DFT results

crystal	space group	case	observed	method	remark	result
Al2SeS	-	isolated sheet	-	PET-MAD-S 1.6 (machine-learned potential)	-	min. optical phonon freq. at Γ (imag. as negative) 74.45 cm^-1
RhIrO4	Cmmm, #65	-	-	PBEsol	-	electronic density of states near the Fermi level (within about 0.2 eV) 0.505 states/eV per atom; Hill-averaged shear modulus GH 104.0 GPa; E_Hill 277.6 GPa
SiGe	Pmma, #51	at a pressure of 3 GPa	-	HSE06	-	calculated lowest direct bandgap 1.112 eV
PbHgSeTe	R3m, #160	-	-	PBEsol	-	electronic density of states near the Fermi level (within about 0.2 eV) 0.292 states/eV per atom; mean Fermi speed 5.903 10⁵ m/s
SrPbGe2O6	P4/mmm, #123	-	-	PBE	doubtful: it includes the strain energy of another functional's geometry	ΔHf -1.70 eV atom⁻¹
MnFePtNi5	P4/mmm, #123	ε_biax = -1.5% in the (100) plane	-	BLYP	-	total magnetic moment per atom 1.22 μB/atom
Cd2B2O5	P-1, #2	ε_biax = +1.5% in the (010) plane	-	PBE	-	me* 0.43 m0
ZnSnO3	R32	-	-	rigid-ion Morse (force field)	-	V/N 11.1 Å^3/atom
Sn2CoTaO6	Fm-3m, #225	-	-	PBEsol	-	V/N 11.6 Å^3/atom
Ag8O3S	P-42m, #111	-	-	PBEsol0	-	calculated lowest direct bandgap 2.123 eV
Sc3RuC4	Immm, #71	ε_biax = -1% in the (001) plane	unstrained Sc3RuC4 (Immm): volume = 11.51 Å³/atom (293 K, diffraction)	PBEsol	-	V/N 11.1 Å^3/atom
KPtIn	F-43m, #216	-	-	SevenNet-0 (machine-learned potential)	-	Hill-averaged shear modulus GH 18.97 GPa; E_Hill 49.16 GPa; C11 77.84 GPa; C12 21.31 GPa; C44 14.45 GPa; isotropic Poisson ratio (VRH) 0.296
NbAl5	P6322, #182	-0.8% uniaxial deformation along [0001]	-	PBE	doubtful: the average over energy may be far from the value at the Fermi level itself, and can even change the other way	electronic density of states near the Fermi level (within about 0.4 eV) 0.501 states/eV per atom
Ta3Nb4N7	I4/mmm	-2% biaxial strain in the (001) plane	-	MACE-MPA-0 (machine-learned potential)	-	total energy per atom referenced to zero strain 13.82 meV atom⁻¹; average in-plane normal stress (+ tensile, − compressive) -10.57 GPa
In4As3Sb	Cm, #8	(001) biaxial strain, ε∥ = +2%, ε⊥ = 0	-	LDA	-	total energy per atom referenced to zero strain 8.820 meV atom⁻¹; average in-plane normal stress (+ tensile, − compressive) 2.295 GPa
YPtSb	F-43m, #216	-	-	CHGNet 0.3.0 (machine-learned potential)	without LO-TO splitting	highest Γ-point phonon frequency 113 cm^-1
Sr2CaTi3O9	Cmmm	+1% uniaxial strain along [010]	-	MACE-MPA-0 (machine-learned potential)	-	total energy per atom referenced to zero strain 0.978 meV atom⁻¹; uniaxial stress σ (positive in tension) 2.586 GPa
BaMg2S3	Cmcm	-	-	PBEsol	-	ΔHf -1.48 eV atom⁻¹
hexagonal K3Bi	P63/mmc, #194	-	volume = 45.17 Å³/atom (diffraction)	r2SCAN	-	V/N 43.2 Å^3/atom
GeSnO2	P4/nmm, #129	-	-	rev-vdW-DF2	-	me* 0.29 m0
MnZn	Pm-3m, #221	-	-	MACE-MPA-0 (machine-learned potential)	-	ΔHf 0.04 eV atom⁻¹
Pb2SeTe	Pmc21, #26	-	-	GFN1-xTB (tight binding)	-	V/N 29.2 Å^3/atom
cubic Laves phase SrPd2	Fd-3m, #227	-	-	PET-MAD-S 1.6 (machine-learned potential)	without LO-TO splitting	highest Γ-point phonon frequency 216 cm^-1
Hf5AlSiC3	R3m, #160	-	-	r2SCAN	-	electronic density of states near the Fermi level (within about 0.2 eV) 0.300 states/eV per atom
WReS3Te	P3m1, #156	-	-	PBE+D3(BJ)	-	electronic density of states near the Fermi level (within about 0.2 eV) 0.444 states/eV per atom; spin polarisation near the Fermi level 4.45 %; maximum local spin moment 0.218 Bohr magnetons
Tl2O3	R-3c	-	Tl2O3 (Ia-3): formation enthalpy = -390.6 kJ/mol (298 K)	PBE	-	ΔHf -0.64 eV atom⁻¹
Li2TaNbO6	R3	+2.25% shear strain between [11-20] and [0001]	-	HSE06@PBE	-	calculated lowest direct bandgap 5.468 eV
MnCo4Ni3	P-4m2, #115	ε_biax = +3% in the (100) plane	-	PBEsol	-	unit cell dimension c 7.111 Å; ρ 8.929 g/cm3; average nearest-neighbor distance ⟨dNN⟩ 2.421 Å; minimum first-shell coordination distance d_min of Mn 2.473 Å; d_max from Mn to its first coordination shell 2.595 Å; out-of-plane strain ε⊥ for the (100) orientation -3.568 %
cubic perovskite PbSnO3	Pm-3m, #221	at a pressure of 7.5 GPa	PbSnO3 (Fd-3m) at ambient pressure: band gap = 2.8 eV (powder, UV-vis diffuse reflectance)	HSE06	-	calculated bandgap 3.60 eV
Ge	-	-	-	r2SCAN	-	calculated bandgap 0.30 eV
Ag2TaNbO6	C2/c, #15	-	-	PW91	doubtful: it includes the strain energy of another functional's geometry	ΔHf -2.02 eV atom⁻¹
Ag2NiSn	P4/nmm, #129	ε_biax = -4.5% in the (001) plane	-	PBEsol	-	lattice constant a 4.001 Å; unit cell dimension c 7.967 Å; ρ 10.23 g/cm3; average nearest-neighbor distance ⟨dNN⟩ 2.690 Å; minimum first-shell coordination distance d_min of Ag 2.732 Å; d_max from Ag to its first coordination shell 3.520 Å